Simulation summary

- AgBiS2 (R-3m): PET-OMat-S (machine-learned potential) volume 29 A^3/atom; vs measured: AgBiS2 (P-3m1): volume = 22.79 Å³/atom (diffraction)